DFT results

CaScAu2Ge2 (P-3m1); DFT-r2SCAN; average volume per atom: 20.3 Å³ per atom
Ni$_7$Cu$_2$ intermetallic (P$\bar{3}$1m, No. 162), at 8 GPa; DFT-PBEsol; volumetric strain: -3.371 %
CsHSi (P2$_1$/m, No. 11); LMBJ; theoretical direct band gap: 1.504 eV
La$_5$Bi$_4$As (lanthanum bismuth arsenide) (Immm, No. 71); SevenNet-0 (machine-learned potential); min. optical phonon freq. at Γ (imag. as negative): 28.10 cm⁻¹
Ag$_8$Pb intermetallic (I4/mmm, No. 139); MACE-MPA-0 (machine-learned potential); bulk modulus K: 66 GPa
Li$_2$MgSnS$_4$ (lithium magnesium tin sulfide) (Pc, No. 7); MACE-MPA-0 (machine-learned potential); E$_{form}$: -1.06 eV/atom
AgCuIn2Te4 (I-42m); PET-OMat-S+D3(BJ) (machine-learned potential); bulk modulus K: 46 GPa
FePt6Cd (P4/mmm); DFT-PBEsol; net magnetic moment μ: 0.52 μB per atom
ordered Ge$_{0.5}$Si$_{2.5}$N$_4$ (I$\bar{4}$, No. 82); DD-RSH-CAM; theoretical direct band gap: 6.306 eV
ordered Mg$_{0.5}$Zn$_{0.5}$Se (Aem2, No. 39); AM05 (remark: doubtful: it includes the strain energy of another functional's geometry); configurational energy (I$\bar{4}$2d ordering taken as zero): 0.072 meV/atom
Co$_3$Al$_2$B$_2$ (cobalt aluminum boride) (Cmmm, No. 65); RPA@r2SCAN (remark: doubtful: it includes the strain energy of another functional's geometry); E$_{form}$: -0.29 eV/atom
VCu$_3$ intermetallic (P4/mmm, No. 123); DFT-r2SCAN; average volume per atom: 11.9 Å³ per atom
AlBiS$_2$ (aluminum bismuth sulfide) (P2/c, No. 13); PET-OMAD-S (machine-learned potential); average volume per atom: 21.6 Å³ per atom
TiNbMo$_2$S$_8$ (titanium niobium molybdenum sulfide) (P$\bar{6}$m2, No. 187); rev-vdW-DF2; theoretical E$_g$: 0.00 eV
TiCo$_2$Al$_2$ intermetallic (R3m, No. 160); EAM (force field) (remark: doubtful: it relaxed to a cell whose proportions differ from the given one's by over 8%); bulk modulus K: 108 GPa
Ti8Ru3Ag (P4/mmm); HSE12s; DOS near E$_F$ (about ±0.4 eV): 0.632 states/eV per atom
Sr$_2$PbO$_4$ (strontium orthoplumbate) (I4/mmm, No. 139); DFT-HSE06; theoretical direct band gap: 3.291 eV [experiment: Sr2PbO4 (orthorhombic Pbam): band gap = 1.75 eV (powder, 300 K, UV-Vis diffuse reflectance)]
MnIr$_2$Sn$_4$ intermetallic (R$\bar{3}$m, No. 166), keeping the MnIr$_2$Al$_4$ lattice; DFT-PBEsol; c$_{33}$: 553.2 GPa; c$_{44}$: 85.77 GPa; Voigt-Reuss-Hill Poisson ratio ν$_{VRH}$: 0.397; speed of sound (longitudinal, polycrystalline): 5.962 km/s; polycrystalline transverse sound velocity: 2.469 km/s; Debye temperature (elastic): 339.7 K
IrNi$_6$ intermetallic (R$\bar{3}$m, No. 166); DFT-r2SCAN; volumetric mass density: 11.37 g/cc; mean nearest-neighbor separation: 2.471 Å; unit-cell edge length a: 2.550 Å; c: 42.37 Å; mean Ni-site bond distance (CN = 12): 2.516 Å
cubic lanthanum aluminum oxide, (001) in-plane biaxial strain of -2%; DFT (LDA); strain energy per atom: 12.56 meV/atom; average in-plane stress (σ$_{xx}$ + σ$_{yy}$)/2 (tensile > 0): -9.592 GPa
GeSi3 (P-4m2); DFT-PBEsol; average volume per atom: 20.8 Å³ per atom
PuPt intermetallic (Cmcm, No. 63); DFT (LDA); net magnetic moment μ: 2.61 μB per atom [experiment: saturation moment per atom = 0.1 μB (CrB type, approximate, magnetization)]
AsIn$_3$P$_2$ (I4/mmm, No. 139); DFT-PBEsol; DOS near E$_F$ (about ±0.2 eV): 0.512 states/eV per atom
Ba2Mg4Ni2ZnCd (P4mm), on the lattice of Ba2Mg4Au2ZnCd; r2SCAN+rVV10; theoretical E$_g$: 0.00 eV